Computed values

compound, space group, system, method, remark, result, measured
CoK2Te2O6, "C2/m, monoclinic", -, DFT-r2SCAN, -, maximum site-projected spin moment 2.700 μB, -
MoWS4, "Cc, monoclinic", -, PET-OMat-S (machine-learned potential), doubtful: it includes the strain energy of another functional's geometry, enthalpy of formation -0.84 eV atom⁻¹, -
2H-SnS2, P-3m1, -, PBE+D3(BJ), -, average volume per atom 22.4 Å3/atom, -
Hf2CaSrO6, "P4/mmm, tetragonal", -, SevenNet-l3i5+D3(BJ) (machine-learned potential), -, frequency of the lowest Γ-point optical mode (negative values denote imaginary frequencies) -188.1 cm⁻¹, -
HgZnCd2Mg2Te6, "C2, monoclinic", +1% biaxial strain in the (100) plane, LAK, -, calculated VBM–CBM gap 1.43 eV, -
ZrSi5N8, "R-3m, rhombohedral", -, PET-OMat-S (machine-learned potential), -, frequency of the lowest Γ-point optical mode (negative values denote imaginary frequencies) 102.6 cm⁻¹, -
alpha-PbO2-type GeO2, Pbcn, -, DFT-r2SCAN, -, orientationally averaged effective hole mass (harmonic average) 0.951 m_e; Hill-averaged shear modulus GH 148.7 GPa; isotropic Young's modulus in the Voigt–Reuss–Hill (VRH) scheme 375.2 GPa; Voigt-Reuss-Hill Poisson ratio ν_VRH 0.262; longitudinal sound velocity vl (polycrystalline) 8.523 km s⁻¹, "GeO2 (amorphous): longitudinal speed of sound = 3.61 km/s (290 K); GeO2 (amorphous, vitreous): shear modulus = 18.9 GPa (77 K), Young's modulus = 45 GPa (77 K), Poisson's ratio = 0.19 (77 K)"
VZrHfO6, "P3m1, trigonal", -, DFT-PBEsol, -, net spin moment 0.11 μB/atom, -
In4Ag3Au, "P3m1, trigonal", +0.8% uniaxial strain along [0001], CHGNet 0.3.0 (machine-learned potential), -, elastic strain energy 0.062 meV atom⁻¹; uniaxial stress (tension positive) 0.123 GPa, -
Cs2SnGeI6, P4/mmm, -, PET-MAD-S 1.6 (machine-learned potential), -, enthalpy of formation -1.13 eV atom⁻¹, -
alpha-zirconium nitride chloride, -, -, PBE+D3(BJ), without LO-TO splitting, ω_max(Γ) 646 cm⁻¹, ZrNCl (R-3m): highest zone-centre phonon = 601 cm⁻¹ (Raman scattering)
infinite-layer CoCaO2, "P4/mmm, tetragonal", +1.6% uniaxial strain along [100], rigid-ion Morse (force field), -, elastic strain energy 1.707 meV atom⁻¹; uniaxial stress (tension positive) 2.734 GPa, -
Hf2Ca2GeCl5, "Immm, orthorhombic", -, PET-OMat-S (machine-learned potential), -, enthalpy of formation -1.61 eV atom⁻¹, -
VSiC2, "P3m1, trigonal", -, DFT-PBEsol, -, average Fermi velocity 2.336 10⁵ m/s; spin polarization near the Fermi level -7.03 %; maximum site-projected spin moment 0.193 μB, -
rock-salt strontium selenide, "Fm-3m, cubic", -, DFT-PBEsol, -, mass density 4.629 g/cc; avg. NN distance rNN 3.103 Å; a-axis lattice constant 6.206 Å; average Sr-site bond length (6 nearest neighbors) 3.103 Å, "density = 4.54 g/cm³, a = 6.23 Å (cF8)"
HfGeSi4N8, "Pm, monoclinic", -, DFT-PBE, -, transverse acoustic velocity vT in polycrystalline form 3.603 km s⁻¹; θD from the mean sound velocity 527.5 K, -
GaInAg2S4, "Ama2, orthorhombic", -, MACE-MPA-0 (machine-learned potential), -, average volume per atom 23.9 Å3/atom, -
HgCaF4, "Cmmm, orthorhombic", -, SevenNet-l3i5 (machine-learned potential), -, frequency of the lowest Γ-point optical mode (negative values denote imaginary frequencies) 25.43 cm⁻¹, -
AlGaInSb3, "P3m1, trigonal", -, PET-MAD-S 1.6 (machine-learned potential), -, Hill-averaged shear modulus GH 25.28 GPa; isotropic Young's modulus in the Voigt–Reuss–Hill (VRH) scheme 64.30 GPa; C11 83.90 GPa; C12 32.15 GPa; C13 22.96 GPa; C33 98.97 GPa, -
MoSnSe4, "P2/m, monoclinic", -, DFT (LDA), -, DOS near EF (about ±0.2 eV) 0.555 states/eV per atom, -
AlGa3O6, "R3, rhombohedral", +3% biaxial strain in the (0001) plane, PBE0@PBE, -, calculated minimum direct band gap 4.733 eV, "Al0.5Ga1.5O3 (alloy, monoclinic beta, C2/m): band gap = 5.15 eV (film, XPS energy loss onset)"
Mo2Se3Te, "P3m1, trigonal", -, DFT (LDA), -, calculated minimum direct band gap 1.177 eV, "Mo2Se3Te (alloy, P63/mmc): optical gap = 1.42 eV (1 layer, photoluminescence peak)"
MnVSr3O8, "R3m, rhombohedral", +1% biaxial strain in the (0001) plane, LDA+U, -, calculated VBM–CBM gap 1.69 eV, -
Ge4SSe2Te, "Pm, monoclinic", +3.38% shear strain between [100] and [010], rev-vdW-DF2, -, orientationally averaged effective hole mass (harmonic average) 0.477 m_e; elastic strain energy 3.661 meV atom⁻¹; shear stress τ 1.442 GPa, -